Computed values

With LDA (VWN), we obtain for Rb2Na2OBr2 (space group I4/mmm) a theoretical band gap of 0.84 eV.
With WC, we obtain for AlF₃ (space group R3̄c) (keeping the CrF₃ lattice) an effective mass of electrons of 0.54 m_e.
Calculations on Ga₂AlP₂N (space group P3m1) with DFT-PBE yield a lowest zone-centre optic mode frequency (negative when imaginary) of 74.44 1/cm.
Calculations on BaHfGe₂Cl (space group Cc) (+2.4% uniaxial strain parallel to [100]) with DFT (r2SCAN) yield a first-shell Cl bond distance (max.) of 2.653 angstrom and a mean strain normal to the load axis of -0.502 %.
Calculations on wurtzite AlSb with DFT (r2SCAN) yield an average volume per atom of 29.6 Å3/atom. Experiment gives AlSb (F-43m) a volume of 28.86 Å³/atom (diffraction).
Calculations on rock-salt MgS (space group Fm3̄m) with DFT-PBE yield an average volume per atom of 17.8 Å3/atom. Measurements on MgS (Fm-3m) find a volume of 17.61 Å³/atom (diffraction).
Calculations on VTaO₄ (space group I4̄m2) (AFM stacking of FM (001) layers) with DFT-PBEsol (remark: doubtful) yield a density of states N(E) averaged over approximately E_F ± 0.4 eV of 0.474 states/eV per atom.
With vdW-DF, we obtain for In₃AlB₂N₆ (space group Amm2) a theoretical band gap of 0.24 eV.
With DFT-PBE, we obtain for PtNiSi2 (space group Pmn21) a formation energy from the elements of -0.58 eV atom⁻¹.
With DFT-PBEsol, we obtain for a nanosheet of Nb₂SeTe₃ (uniaxial strain ε_xx = -0.8%, x ∥ shortest lattice vector) a WF of 5.10 eV.
With DFT-PBEsol, we obtain for HfZrO₄ (space group I4̄m2) (remark: doubtful) a direction-averaged hole mass m_h (harmonic mean) of 1.113 m_e.
Calculations on Ir₄GeSi (space group R3̄m) with DFT (r2SCAN) yield a density of states N(E) averaged over approximately E_F ± 0.2 eV of 0.821 states/eV per atom.
With DFT (LDA), we obtain for Ca2OCl2 (space group Cmmm) an average volume per atom of 19.1 Å3/atom.
Calculations on Rb₂HgF₄ (space group I4/mmm) (at a pressure of 1.5 GPa) with AM05 yield a theoretical band gap of 2.12 eV.
With optB88-vdW, we obtain for WVS₃Se (space group P3m1) (+1.6% (0001) biaxial strain) a magnetization M of 0.14 μB/atom.
With DFT-PBE, we obtain for KLiMoCl₆ (space group F4̄3m) a density of states N(E) averaged over approximately E_F ± 0.2 eV of 0.502 states/eV per atom, an electron spin polarization in an energy window around E_F of 100 % and a largest on-site spin moment of 1.890 Bohr magnetons.
With DFT (r2SCAN), we obtain for Sn₃Si₅ (space group P4̄3m) a lowest zone-centre optic mode frequency (negative when imaginary) of 74.34 1/cm.
Calculations on HfSn₃S₃Se₅ (space group Pm) (-2.25% (001) biaxial strain) with PBE+D3(BJ) yield an energy relative to the unstrained structure of 10.36 meV/atom and an average in-plane stress (tensile positive) of -3.031 GPa.
Calculations on Ga₄Al₂P₃As₃ (space group P3m1) (+0.5% uniaxial strain parallel to [112̄0]) with r2SCAN+D3(BJ) yield a direction-averaged hole mass m_h (harmonic mean) of 0.274 m_e.
With DFT-PBEsol, we obtain for ZrSi₅N₈ (space group I4̄) (keeping the GeSi₅N₈ lattice) (remark: doubtful) a direction-averaged hole mass m_h (harmonic mean) of 1.549 m_e.
With DFT (LDA), we obtain for Ag2PbTiO4 (space group P-3m1) (at 4 GPa) an average volume per atom of 13.5 Å3/atom.
With r2SCAN+rVV10, we obtain for SnReS2Se2 (space group P3m1) a density of states N(E) averaged over approximately E_F ± 0.2 eV of 0.352 states/eV per atom.
Calculations on Ta₄Ge₃C (space group Pm) with DFT-PBEsol yield a density of states N(E) averaged over approximately E_F ± 0.2 eV of 0.486 states/eV per atom.
With DFT (r2SCAN), we obtain for ZrTa₂C₃ (space group P2₁/m) (-0.5% uniaxial strain parallel to [001]) an average volume per atom of 11.6 Å3/atom.
Calculations on B2 NiGa (space group Pm-3m) with MACE-MPA-0 (machine-learned potential) (remark: without LO-TO splitting) yield an ω_max(Γ) of 194 1/cm.
With DFT-PBE, we obtain for quartz (SiO₂) (space group P3₂21) (remark: without LO-TO splitting) an ω_max(Γ) of 1137 1/cm. Experiment gives SiO2 (P3221) a highest zone-centre phonon of 1157 cm⁻¹ (1.5 K, infrared reflectivity fit).
With optB88-vdW, we obtain for SnGe₇ (space group Amm2) (-2% uniaxial strain parallel to [100]) a density of states N(E) averaged over approximately E_F ± 0.2 eV of 0.060 states/eV per atom, an energy relative to the unstrained structure of 2.595 meV/atom and a tension-positive uniaxial stress of -1.693 GPa.
With DFT (r2SCAN), we obtain for Pb₂SnRuO₆ (space group P4/mmm) (at a pressure of 9 GPa) a theoretical band gap of 0.00 eV.
Calculations on a nanosheet of ScSbSe₂Te with TPSS yield a theoretical band gap of 0.61 eV.
Calculations on Sc₂In₂GaN₅ (space group Cm) with DFT (r2SCAN) yield a direction-averaged hole mass m_h (harmonic mean) of 0.493 m_e.
With DFT-PBE, we obtain for TaMoN₂ (space group P6̄) (+3% strain along the [112̄0] axis, no transverse cell relaxation) a density of states N(E) averaged over approximately E_F ± 0.4 eV of 0.469 states/eV per atom, an energy relative to the unstrained structure of 13.34 meV/atom and a tension-positive uniaxial stress of 12.30 GPa.
With HSE06@PBE, we obtain for K₂Hg₃Ge₂S₈ (space group C2) (-1.5% uniaxial strain parallel to [100]) a theoretical E_g (direct) of 3.026 eV.